First-principles data

According to HSE06, MgZn3O4 (Pmm2) (-1.6% [100] uniaxial strain) has a calculated minimum vertical band gap of 2.808 eV. Measurements on Mg0.25Zn0.75O (alloy, wurtzite, P63mc) find a band gap of 3.8 eV (film, 300 K, optical absorption).
According to LDA, Nb2TaCo3 (Cm) has an electronic DOS in a window of about ±0.4 eV centered on the Fermi energy of 1.038 states/eV per atom.
According to PBEsol, NaAlTe2 (I4/mcm) (-0.5% biaxial strain parallel to (001)) (remark: doubtful) has a harmonic average of the effective mass of holes over crystal directions of 0.464 m0.
According to MACE-MPA-0 (machine-learned potential), ZrSi5N8 (Pm) (remark: without LO-TO splitting) has a highest Γ-point phonon frequency of 938 cm-1.
At the PBEsol level, Ta5Ge3 (I4/mcm) shows an electronic DOS in a window of about ±0.4 eV centered on the Fermi energy of 0.382 states/eV per atom.
According to PBEsol, half-Heusler HfNiPb has an average volume per atom of 19.1 Å^3/atom.
According to r2SCAN+D3(BJ), InB2N2Sb (P3m1) (at 1.5 GPa) has an electronic DOS in a window of about ±0.2 eV centered on the Fermi energy of 0.122 states/eV per atom.
At the rev-vdW-DF2 level, CoNi4Cu5 (P-6m2) (-1.5% biaxial strain parallel to (0001)) (remark: doubtful) shows an average volume per atom of 10.8 Å^3/atom.